Computed values

Compound & Space group & System & Theory & Remark & Result & observed \\
\hline
Zn2TiON2 & P63mc, No. 186 & - & r²SCAN & - & atomic volume 12 Å³ per atom & - \\
CuMnVO4 & Cmcm & - & r2SCAN+U & - & maximum phonon frequency ω_max at the Gamma point (no NAC) 832 cm-1; fraction of the total IR intensity in the strongest line 28 %; IIR of the most intense line 1398 km/mol per formula unit; volume-normalised total infrared band strength 60.56 km/mol per Å³ & - \\
MgBeTe2 & I-42d & - & DD-r2SCANH with spin-orbit coupling & - & calculated E_gap 3.1 eV & - \\
In4SnBi4 & I4/m, No. 87 & - & G0W0 from r2SCAN & - & excited-electron lifetime at 2 eV from one-shot GW 9.9 fs; G0W0 electron inelastic mean free path at 2 eV 7.2 nm; G0W0 electron inelastic mean free path at 5 eV 1.55 nm; G0W0 hole lifetime at 2 eV 6.4 fs; inelastic mean free path (IMFP) of 2 eV holes from G₀W₀ 4.9 nm & - \\
MoO2Br2 & Cc, No. 9 & - & r2SCAN+D4 & - & bulk modulus B 25 GPa & - \\
Cu2GaBS4 & I-4, No. 82 & - & r2SCAN+rVV10 & - & atomic volume 16 Å³ per atom & - \\
SrSn3Se4(110) surface & Cmmm, No. 65 & - & r²SCAN & - & E_vac − E_VBM 4.2 eV & - \\
Nb5Ge3 & I4/mcm & - & r2SCAN, for the best-conducting or the mean polarisation & above a zero of ε1 at 0.74 eV that is too damped to count & lowest plasmon energy ħω_p (highest-conductivity or averaged polarization) 20.13 eV & - \\
CuHg2AlTe4 & I-4, No. 82 & temperature: 900, bands: hse06, carriers: holes, doping: 19 & strained cells' stresses (r2SCAN+rVV10) & - & P-wave modulus M as provided to AMSET 76 GPa & - \\
rock-salt ScSb & Fm-3m & - & r²SCAN & - & formation energy -1.1 eV atom⁻¹ & formation enthalpy -224 kJ/mol (298 K, direct synthesis calorimetry) \\
HoIn3 & Pm-3m & - & r²SCAN & - & crystal density 8.75 g/cc; decomposition energy (negative if stable) -80 meV per atom; DOS(EF) 0.47 per eV per atom & - \\
columbite NiNb2O6 & - & - & r2SCAN+U & the magnetic order is undecided & highest magnetic moment on any atom 1.70 μB; μ0M 0.23 T; energy gain of the FM state over the most stable alternative spin configuration 0.0 meV per magnetic atom & - \\